CrTiHfN3 (I4mm), +6.75% shear deformation between [110] and [001]
functional: GGA-PBE
near-Fermi-level density of states (DOS, window half-width ≈ 0.2 eV): 0.347 states/eV per atom
spin polarization near the Fermi level: -10.66 %
largest single-site spin moment (m_max): 2.081 Bohr magnetons
total energy per atom referenced to zero strain: 18.28 meV atom⁻¹
shearing stress (τ): 8.555 GPa

Sn3PtSe8 (P-3m1), +1.6% equibiaxial strain in (0001)
functional: r2SCAN+rVV10
strain perpendicular to the (0001) plane: -2.040 %

BiFeO3 (R3c), +1% biaxial strain in the (10-10) plane
functional: r²SCAN
near-Fermi-level density of states (DOS, window half-width ≈ 0.2 eV): 0.368 states/eV per atom
spin polarization near the Fermi level: -44.20 %
largest single-site spin moment (m_max): 3.453 Bohr magnetons
observed: unstrained BiFeO3 (R3c): ordered moment 3.75 μB (for Fe)

AgCd2AlO4 (P2/m)
functional: GGA-PBEsol
theoretical density: 7.399 g/cm^3
mean distance to the closest neighbouring atom: 2.100 angstrom
length of lattice vector a: 5.629 angstrom
unit-cell edge length b: 3.000 angstrom
unit cell dimension c: 5.664 angstrom
conventional unit cell angle β: 96.26 deg

orthorhombic GeS (Pnma), +2.4% equibiaxial strain in (100)
functional: LDA
calculated direct band gap: 1.151 eV
observed: unstrained GeS (Pnma): smallest direct gap 1.6 eV (single crystal, room-temperature absorption)

beta-MnO2 (P4_2/mnm), +2.4% equibiaxial strain in (001)
functional: HSE
largest single-site spin moment (m_max): 2.529 Bohr magnetons
observed: unstrained MnO2 (P42/mnm): ordered moment 2.34 μB (for Mn)

B20 RuGe (P2_13), under 2 GPa pressure
functional: LDA
remark: doubtful: the gap is so narrow that the bands may be crossed or inverted
calculated direct band gap: 0.262 eV
observed: RuGe (B20 cubic, P213) at ambient pressure: band gap 0.15 eV (ceramic, electrical resistivity)

BPO4 (P21), at 15 GPa
functional: GGA-PBEsol
enthalpy with the P3121 phase taken as zero: 71.50 meV atom⁻¹